r²SCAN run on KVS2O8 (space group C2/m) finished: largest single-site spin moment (m_max) = 1.665 Bohr magnetons
vdW-DF-cx+U run on NiCl2 (space group P6_3mc) finished: largest single-site spin moment (m_max) = 1.658 Bohr magnetons; vs measured: NiCl2 (R-3m): ordered moment = 2.11 μB (for Ni)
WC run on Mn2InTaO6 (space group R3) finished: largest single-site spin moment (m_max) = 4.258 Bohr magnetons
PBEsol run on Ce3YAg8In4 (space group Pm-3m) finished: largest single-site spin moment (m_max) = 0.534 Bohr magnetons, ΔH_mix relative to CeAg2In (Fm-3m) and YAg2In (Fm-3m) = 5.496 meV/atom
r2SCAN+rVV10 run on NaFeGe2O6 pyroxene, (001)-oriented surface, film thickness 10.5 Å (remark: not the ground state) finished: largest single-site spin moment (m_max) = 3.979 Bohr magnetons
r²SCAN run on CuMn2InSe4 (space group I-42m) finished: largest single-site spin moment (m_max) = 4.232 Bohr magnetons
r²SCAN run on LiFePb2O6 (space group C2/c) (remark: not the ground state) finished: largest single-site spin moment (m_max) = 3.995 Bohr magnetons
r²SCAN run on TaOI2, neutral missing Ta atom in a sheet, 32-atom supercell finished: largest single-site spin moment (m_max) = 0.113 Bohr magnetons
r2SCAN+rVV10 run on HMnCl3 (space group P-1) (remark: not the ground state) finished: largest single-site spin moment (m_max) = 4.535 Bohr magnetons
HISS run on BaCoTe2O8 (space group C2/m), (100)-oriented surface, film thickness 4.2 Å finished: largest single-site spin moment (m_max) = 0.897 Bohr magnetons
PBEsol run on Ba2NiB2O6 (space group C2/m), (100)-oriented surface, film thickness 12.3 Å finished: largest single-site spin moment (m_max) = 1.587 Bohr magnetons
HSE06 run on Mn2ZnC (space group P6_3/mmc) finished: largest single-site spin moment (m_max) = 3.010 Bohr magnetons